Within DFT (r2SCAN), InPd2Sr2 (C2/c) ((100) in-plane biaxial strain of +4.5%, no out-of-plane cell relaxation) is found to have a nearest-neighbor distance averaged over all atoms of 2.995 angstrom, a minimum first-shell distance around In of 2.822 angstrom and a distance from indium to the furthest atom in its first coordination sphere of 2.833 angstrom.
Within DFT (LDA), CrWP2Cl2 (P-6m2) (remark: doubtful: it includes the strain energy of another functional's geometry) is found to have a formation enthalpy of -0.14 eV per atom.
Within Tersoff (force field), GeSi13 (R3m) (+1.2% biaxial strain in the (0001) plane) is found to have a volume of 20.6 Å^3/atom.
Within HSE06@PBE, SnZrBa2O6 (C2/m) (keeping the Pb2ZrSnO6 lattice) is found to have a theoretical band gap Eg of 5.37 eV. When unstrained BaZr0.5Sn0.5O3 (alloy, Pm-3m) is measured, the band gap is 4.2 eV (UV-vis diffuse reflectance at room temperature).
BiInGa2O6 (P-3m1) was studied in rSCAN (remark: doubtful: it includes the strain energy of another functional's geometry), where its formation enthalpy equals -1.73 eV per atom.
Within PBE+D3(BJ), SnSSe (C2/m) is found to have a bulk modulus K of 34 GPa.
Within rigid-ion Morse (force field), Ti3Sr2BaO9 (Cmmm) (remark: without LO-TO splitting) is found to have a highest Γ-point phonon frequency of 725 cm⁻¹.
lutetium orthoniobate (P-4m2) (under an applied pressure of 16 GPa) was studied in DFT (r2SCAN), where its volumetric change equals -6.906 %.
Within WC, SnRb4O4 (P-1) (uniaxial ε_[100] = +3%, ε⊥ = 0) is found to have an electron effective mass m* of 0.41 m₀.
Cu5Ni3 (Cm) was studied in EAM (force field) (remark: without LO-TO splitting), where its highest Γ-point phonon frequency equals 270 cm⁻¹.
GeSiC2 (P-4m2) (-0.75% biaxial strain in the (001) plane) was studied in DFT (PBE), where its theoretical minimum direct band gap equals 1.888 eV.
skutterudite NiSb3 was studied in DFT (r2SCAN), where its volume equals 24.2 Å^3/atom.
Within hybrid DFT (HSE06), InNaS2 (R-3m) is found to have a theoretical band gap Eg of 2.78 eV. Measurements on it find a band gap of 2.3 eV.
Bi3Ge (Cm) was studied in AM05, where its formation enthalpy equals 0.11 eV per atom.
PbLi3 (Fm-3m) was studied in DFT (PBEsol), where its density of electronic states g(E) within roughly 0.2 eV on either side of the Fermi level equals 0.316 states/eV per atom and its Fermi velocity averaged over the Fermi surface equals 8.396 10⁵ m/s.
Within DFT (r2SCAN), a sheet of Sc2Se2Te (on the lattice of Ga2Se2Te) is found to have a theoretical minimum direct band gap of 1.450 eV.